## TiMoN2 [P-3m1]
PBEsol results
remark: without LO-TO splitting
highest zone-center phonon: 623 cm⁻¹

## MgCoO2 [R-3m]
PBEsol results
remark: without LO-TO splitting
highest zone-center phonon: 546 cm⁻¹

## ScIn2AlO6 [P-6m2]
MACE-MPA-0 (machine-learned potential) results
remark: without LO-TO splitting
highest zone-center phonon: 709 cm⁻¹

## GaAlN2 [R3m], applied [11-20]–[1-100] shear of +2.25%
SevenNet-0 (machine-learned potential) results
remark: without LO-TO splitting
highest zone-center phonon: 672 cm⁻¹

## 4H-SiC, ε = +2.4% along [1-100], all other strain components zero
PBEsol results
remark: without LO-TO splitting
highest zone-center phonon: 893 cm⁻¹
experiment: unstrained SiC (3-layer polytype, F-43m): highest zone-centre phonon = 795 cm⁻¹ (Raman)

## In4PSb3 [P-4m2]
SevenNet-l3i5 (machine-learned potential) results
remark: without LO-TO splitting
highest zone-center phonon: 295 cm⁻¹

## NaAlSi [P4/nmm], (001)-plane biaxial strain: +0.75%
LDA results
remark: without LO-TO splitting
highest zone-center phonon: 401 cm⁻¹

## BaZrO3 [I4/mcm], -0.5% [001] uniaxial strain
rigid-ion Morse (force field) results
remark: doubtful: the result may have an error that comes from the set-up or the analysis; without LO-TO splitting
highest zone-center phonon: 841 cm⁻¹
experiment: unstrained BaZrO3 (cubic perovskite, Pm-3m): highest zone-centre phonon = 516 cm⁻¹ (single crystal, infrared reflectivity with Kramers-Kronig analysis)